Simulation summary

Pb3CrSeTe3 (space group R3m) / r²SCAN+rVV10 / density of states N(E) averaged over approximately EF ± 0.2 eV: 0.423 states/eV per atom / spin polarisation in the vicinity of the Fermi level: 99.93 % / largest local magnetic moment (spin contribution): 3.967 Bohr magnetons
VPd2 (space group Immm), -0.8% uniaxial strain along [001] / DFT-LDA / density of states N(E) averaged over approximately EF ± 0.2 eV: 0.848 states/eV per atom / mean Fermi speed: 3.946 10⁵ m/s
Mg2CdZn3Te6 (space group P3m1) / BLYP / formation energy from the elements: -0.68 eV per atom
rhombohedral barium titanium oxide, +1.6% biaxial strain parallel to (11-20) / MACE-MPA-0 (machine-learned potential) / atomic volume: 13.8 Å3/atom [measured: unstrained BaTiO3 (R3m): volume = 12.83 Å³/atom (diffraction)]
LiZnPO4 (space group I-4) / r2SCAN meta-GGA / hole effective mass (harmonic mean over directions): 2.794 m₀
Cu2Ga2O5 (space group R3m) / r2SCAN meta-GGA / formation energy from the elements: -1.32 eV per atom
titanium(IV) nitride (Ti3N4) (space group C2/m) / GGA-PBEsol / Debye temperature ΘD from the average sound velocity: 844.1 K
AlNaCs2Br3F3 (space group Fmm2) / GGA-PBEsol (remark: doubtful: the cell and its end members may not have kept one structure) / E_mix (ref. Cs2NaAlF6 and Cs2NaAlBr6, both Fm-3m): 36.90 meV per atom